First-principles data

r²SCAN run on Cu3Al (P63/mmc, No. 194) finished: formation energy = -0.20 eV/atom [measured: Cu3Al (phase not stated): formation enthalpy -16.8 kcal/mol (298 K)]
GW (G0W0 from PBE) run on Ge4SSe2Te (Pm, No. 6) finished: calculated band-gap energy = 0.96 eV
PET-MAD-S 1.6 (machine-learned potential) run on half-Heusler MgAuSn, at 1.5 GPa finished: volume = 21.8 A^3/atom [measured: MgAuSn (F-43m) at ambient pressure: volume 21.95 Å³/atom (diffraction)]
GGA-PBE run on Cs2WI6 (Fm-3m, No. 225) finished: K0 = 8 GPa
GGA-PBE run on Zr2AgCuSi4 (P-4m2, No. 115), +1% uniaxial strain along [110] finished: average DOS within approximately ±0.2 eV of the Fermi level = 0.402 states/eV per atom
GGA-PBEsol run on fluorite zirconium(IV) oxide finished: calculated lowest direct bandgap = 3.770 eV [measured: ZrO2 (monoclinic, P21/c): smallest direct gap 5.3 eV (electron energy loss spectroscopy)]
PBE+D3(BJ) run on TaPt3S6Se2 (P2/m), +2% biaxial strain in the (100) plane, other dimensions held (remark: doubtful: the average over energy may be far from the value at the Fermi level itself, and can even change the other way) finished: average DOS within approximately ±0.4 eV of the Fermi level = 0.337 states/eV per atom
GGA-PBEsol run on Mg2SnCdO4 (P4/mmm, No. 123) finished: volume = 12.5 A^3/atom
rev-vdW-DF2 run on delta′-dititanium nitride (I41/amd, No. 141) (remark: doubtful: it includes the strain energy of another functional's geometry) finished: formation energy = -1.46 eV/atom [measured: Ti2N (P42/mnm): formation enthalpy -397.4 kJ/mol (handbook value quoted as experimental)]
GGA-PBE run on trichromium silicide (Fm-3m, No. 225), +3% biaxial strain in the (110) plane (remark: doubtful) finished: average DOS within approximately ±0.2 eV of the Fermi level = 0.712 states/eV per atom, ⟨vF⟩ = 2.262 10⁵ m/s, electron spin polarization in an energy window around EF = -59.69 %, highest spin magnetic moment among all atomic sites = 1.554 Bohr magnetons, elastic strain energy = 19.80 meV per atom, avg. in-plane stress (+ = tension) = 8.623 GPa
GGA-PBEsol run on CsCl-type NbRu finished: average DOS within approximately ±0.2 eV of the Fermi level = 1.567 states/eV per atom, ⟨vF⟩ = 3.374 10⁵ m/s
GGA-PBEsol run on Ni2In-type dirubidium sulfide (P63/mmc, No. 194) (remark: without LO-TO splitting) finished: maximum zone-center phonon frequency (no LO-TO splitting) = 172 cm^-1
HSE06@PBE run on InGa2AlSe4 (P3m1, No. 156), +1% biaxial strain in the (0001) plane finished: calculated lowest direct bandgap = 1.335 eV
SevenNet-0+D3(BJ) (machine-learned potential) run on Al8P5As3 (Pm) finished: lowest zone-center optical phonon frequency (negative if imaginary) = 86.23 cm^-1
HSE run on BaSrHfZrO6 (P42/mmc) finished: calculated band-gap energy = 5.01 eV
optB88-vdW run on ZrTa7C8 (P2/m), at 2.5 GPa finished: average DOS within approximately ±0.4 eV of the Fermi level = 0.315 states/eV per atom